Calculated properties

NbS2Cl2 (C2/m, #12) by r2SCAN meta-GGA → unit-cell parameter a 6.317 Å, unit-cell parameter b 11.140 Å, lattice parameter c 7.008 Å, unit-cell angle β 110.75 ° [expt.: a = 6.278, b = 11.091, c = 6.693 Å (crystal structure determination, on the paper's own axes)]